PBEsol gives Hf3NbO8 (space group No. 65) a lattice constant a of 7.085 Å, a lattice constant b of 9.992 Å, a lattice constant c of 3.540 Å, a density of 10.02 g/cm³ and a mean distance to the nearest neighbour of 2.159 Å.

Experiment gives C5H7N11O6 (P-1) a = 6.843, b = 7.191, c = 12.012 Å (single crystal, 150 K, single-crystal X-ray diffraction, on the paper's own axes). r2SCAN+D3(BJ) predicts that C5H7N11O6 (space group P-1) (remark: doubtful: two programs disagree under rVV10) has a lattice constant a of 6.877 Å.

In experiments on C3H5N3O8 (Cmc21), a = 14.046, b = 9.607, c = 5.903 Å (293 K, diffraction, on the paper's own axes). r2SCAN+D3(BJ) predicts that C3H5N3O8 (space group No. 36) (4 GPa) has a lattice constant a of 13.56 Å, a lattice constant b of 8.911 Å, a lattice constant c of 5.389 Å, a density of 2.152 g/cm³, a mean distance to the nearest neighbour of 1.174 Å and a shortest distance from C to its first shell of neighbours of 1.082 Å.

r²SCAN gives Ni3Ga (space group No. 139) a lattice constant a of 3.646 Å, a lattice constant c of 6.657 Å, a density of 9.223 g/cm³ and a mean distance to the nearest neighbour of 2.469 Å.